Calculated properties

compound, space group, system, measured, method, remark, highest zone-center phonon [cm⁻¹]
C2SiTi, R3m, +1% biaxial strain in the (0001) plane, -, PBEsol, without LO-TO splitting, 745
MoSeTe, -, "freestanding sheet, +1.2% biaxial strain in its plane", -, Stillinger-Weber (force field), without LO-TO splitting, 379
AgI2Tl, I4/mcm, +0.5% biaxial strain in the (001) plane, -, PBEsol, without LO-TO splitting, 137
ClCu3S3Te, R3m, -, "highest zone-centre phonon = 359 cm⁻¹ (powder, Raman)", PBE, without LO-TO splitting, 334
O3PbTi, Pm-3m, on the lattice of PbSnO3, "unstrained O3PbTi (tetragonal perovskite, P4mm): highest zone-centre phonon = 626.8 cm⁻¹ (ceramic, 300 K, unpolarised Raman)", r2SCAN, without LO-TO splitting, 411
GeSb2Se2Te2, I-4m2, -, -, PET-MAD-S 1.6 (machine-learned potential), without LO-TO splitting, 135
GeMg2O6Zr, R3, -, -, PBE, doubtful; without LO-TO splitting, 649
Ca6O8Ti, Fm-3m, -, -, SevenNet-0 (machine-learned potential), without LO-TO splitting, 548
Sb2Te3, -, sheet, -, PET-OMat-S (machine-learned potential), without LO-TO splitting, 168
LiInO2, R-3m, "+1.5% uniaxial strain along [0001], other dimensions held", -, PBE+D3(BJ), without LO-TO splitting, 474
Al2LaO6Y, P3m1, -, -, MACE-MPA-0 (machine-learned potential), without LO-TO splitting, 675
As2In3P, Pmm2, -2% biaxial strain in the (001) plane, -, GFN1-xTB (tight binding), without LO-TO splitting, 342
LiNaNb2O6, Cmmm, -, -, MACE-MPA-0 (machine-learned potential), without LO-TO splitting, 855
GeSn, F-43m, -, -, r2SCAN, without LO-TO splitting, 236
In2SSe, -, "freestanding sheet, +1.2% biaxial strain in its plane", -, PET-OMat-S (machine-learned potential), without LO-TO splitting, 250
CdPbTe2, P3m1, -, -, PET-OMat-S (machine-learned potential), without LO-TO splitting, 138